DFT results

As measured, SnLi8O6 (R-3) has a volume of 8.77 Å³/atom (diffraction). SnLi$_8$O$_6$ in R$\bar{3}$, #148 was studied in MACE-MPA-0 (machine-learned potential), where its volume equals 9 Å³ per atom. ordered Ge$_{0.125}$Si$_{0.875}$ in R3m, #160 (-2.25% equibiaxial strain in (0001)) was studied in PBEsol, where its volume equals 20 Å³ per atom. BiNa$_6$As in P4/mmm, #123 was studied in PBE, where its volume equals 26 Å³ per atom. Pb6SeTe5 in C2/m was studied in PBE, where its volume equals 34 Å³ per atom. Within PBE, MnCa$_2$Ge$_3$ in Pnnm, #58 is found to have a volume of 22 Å³ per atom. Within PET-OMAD-S (machine-learned potential), SnSi7C8 in R3m (+2% biaxial strain in the (0001) plane) is found to have a volume of 11 Å³ per atom. Measurements on ThGeS (I4/mmm) find a volume of 22.18 Å³/atom (diffraction). ThGeS in I4/mmm was studied in r2SCAN, where its volume equals 23 Å³ per atom. Mo$_3$WTa$_3$ in R3m, #160 (-2.25% equibiaxial strain in (0001)) was studied in EAM (force field), where its volume equals 16 Å³ per atom. ordered Sn$_{0.75}$Si$_{0.25}$O$_2$ in Immm, #71 was studied in MACE-MPA-0 (machine-learned potential), where its volume equals 11 Å³ per atom. ordered W$_{0.5}$Mo$_{0.5}$ in R3, #146 ([1$\bar{1}$00] axis strained uniaxially by +1%) was studied in PET-OMat-S (machine-learned potential), where its volume equals 16 Å³ per atom. Ag$_3$Ca$_3$P$_2$As in P$\bar{6}$, #174 ([1$\bar{1}$00] axis strained uniaxially by -3%) was studied in PET-OMat-S (machine-learned potential), where its volume equals 20 Å³ per atom. Within PBEsol, Nb$_5$Ta$_2$C$_7$ in C2/m, #12 (ordered C2/m structure with 48% unlike-atom pairs) is found to have a volume of 11 Å³ per atom. GaB$_4$N$_5$ in R3m, #160 (+2% equibiaxial strain in (10$\bar{1}$0)) was studied in PBEsol, where its volume equals 7 Å³ per atom. Ti3Ta2Nb3C4 in P3m1 was studied in AM05, where its volume equals 13 Å³ per atom. Experimentally, unstrained CoF2 (P42/mnm) has a volume of 11.68 Å³/atom (293 K, diffraction). Within PET-OMat-S (machine-learned potential), rutile-type CoF$_2$ (-3.6% equibiaxial strain in (001)) is found to have a volume of 12 Å³ per atom. As measured, unstrained PdSe2O5 (C2/c) has a volume of 14.49 Å³/atom (193 K, diffraction). PdSe$_2$O$_5$ in C2/c, #15 (-2% equibiaxial strain in (010)) was studied in rev-vdW-DF2, where its volume equals 14 Å³ per atom.